When K₃NaSn₃Se₈ (P4/nbm) is calculated with HSEsol, the lattice constant a is 8.132 Å and the length of lattice vector c is 13.665 Å.
We ran r2SCAN+rVV10 on Heusler Fe₂MnSi and found that its volume is 11 Å3/atom. Experimentally, Fe2MnSi (Fm-3m) has a volume of 10.92 Å³/atom (diffraction).
We ran DFT (r2SCAN) on CaCuP2O7 (P21/c) and found that its volume is 12 Å3/atom. Measurements on it find a volume of 11.77 Å³/atom (diffraction).
We ran DFT-PBEsol on Ba3MgTa2O9 (P-3m1) and found that its ε_inf is 4.66.
When scheelite strontium tungstate (I4₁/a) is calculated with DFT-PBEsol (remark: the highest polar mode's), the ω_TO(Γ) is 796 cm-1.
When fluorite-type SrCl2 (Fm-3m) is calculated with PET-OMat (a learned potential that was trained on PBE), at its own relaxed structure and not DFT's, the volume is 29 Å3/atom. As measured, SrCl2 (Fm-3m) has a volume of 28.23 Å³/atom (diffraction).
We ran DFT (r2SCAN) on sodium indate (R3̄m) and found that its cohesive energy is 4.16 eV/atom.
We ran DD-RSH-CAM with spin-orbit coupling on orthorhombic silver niobate (Pbcm) (on the r2SCAN structure) and found that its calculated E_g^dir is 3.95 eV. Experimentally, it has an optical gap of 2.8 eV (roughly, at an unstated temperature, by optical absorption, on a polycrystal).
When NaYTe₄O₁₀ (P4₂/nbc) (on the r2SCAN structure) is calculated with G0W0 from PBE, the calculated E_g^dir is 5.08 eV.
We ran MS2 on Cu3Au-type HfRh₃ and found that its formation energy is -0.8 eV/atom.
When cesium iodate (R3m) is calculated with DFT-PBE, the volume is 22 Å3/atom. When it is measured, the volume is 20.37 Å³/atom (296 K, diffraction).
We ran vdW-DF-cx on GdRh₂Si₂ (I4/mmm) and found that its formation energy is -1.1 eV/atom.
When orthorhombic Ba2SiO4 (Pnma) (on the r2SCAN structure) is calculated with QSGW with the vertex, the calculated E_g^dir is 8.77 eV.
We ran B3LYP on cubic scandium oxide (Ia3̄) (on the r2SCAN structure) and found that its calculated E_g^dir is 5.96 eV. In experiments on it, the band gap is 6.3 eV.
We ran revPBE+D3 on green phase BaSm₂CuO₅ and found that its lattice constant a is 12.372 Å, its length of lattice vector b is 5.763 Å and its length of lattice vector c is 7.302 Å. Experimentally, BaSm2CuO5 (Pnma) has a = 12.405, b = 5.744, c = 7.283 Å (diffraction, on the paper's own axes).
We ran DFT-PBEsol on wolframite-type manganese molybdate and found that its volume is 11 Å3/atom. In the lab, MnMoO4 (C2/m) shows a volume of 14.23 Å³/atom (diffraction).
We ran r2SCAN with independent particles and HSE06's gap, where absorption reaches 1 per μm on wurtzite zinc sulfide (P6₃mc) (on the r2SCAN structure) and found that its calculated optical (excitonic) gap is 3.49 eV. Measurements on ZnS (P63mc) find a band gap of 3.91 eV (2H, 2 K, gap at Gamma).
We ran r2SCANh on calcium magnesium metasilicate diopside and found that its calculated E_g^dir is 6.91 eV.
When Zr5Sn3 (P63/mcm) is calculated with RPBE, the volume is 23 Å3/atom.
We ran DFT (LDA) on zircon-type holmium phosphate (remark: without LO-TO splitting) and found that its highest Γ-point phonon frequency is 1069 cm-1. When HoPO4 (I41/amd) is measured, the highest zone-centre phonon is 1057 cm⁻¹ (Raman).
When GdIn₃ (Pm3̄m) is calculated with r2SCAN+D4 (remark: in its own antiferromagnetic order), the net magnetization is 0.0 μB per atom.
We ran PET-MAD (a learned potential that was trained on r2SCAN), at its own relaxed structure and not DFT's on barium orthotitanate (P2₁/c) and found that its formation energy is -3.3 eV/atom. Measurements on it find a formation enthalpy of -2243 kJ/mol.
We ran HSE06, corrected for spin-orbit coupling on chalcopyrite copper indium telluride and found that its calculated band gap E_g is 0.8 eV. Measurements on CuInTe2 (I-42d) find a band gap of 0.95 eV.
When Li₂TiGeO₅ (P4/nmm) is calculated with r2SCAN+D3, the lattice constant a is 6.591 Å and the length of lattice vector c is 4.381 Å. In experiments on Li2TiGeO5 (P4/nmm), a = 6.611, c = 4.437 Å (X-ray powder diffraction).